Calculated properties

When wurtzite boron phosphide is calculated with PBEsol, the V/N is 11.6 Å3/atom. As measured, BP (F-43m) has a volume of 11.68 Å³/atom (diffraction).
When NbRu2Al (Fm-3m) (at 3 GPa) is calculated with LDA, the V/N is 13.9 Å3/atom. When NbRu2Al (Fm-3m) at ambient pressure is measured, the volume is 14.43 Å³/atom (diffraction).
We ran PBEsol on half-Heusler TiNiGe and found that its V/N is 14.6 Å3/atom.
We ran PBE on Pd (Fm-3m) (-2% biaxial strain in the (001) plane) and found that its (ρλ)_ab is 4.115 10⁻¹⁶ Ω m², its ρλ figure of merit for c-axis transport is 4.171 10⁻¹⁶ Ω m², its energy relative to the unstrained structure is 5.362 meV per atom and its avg. in-plane stress (+ = tension) is -2.869 GPa.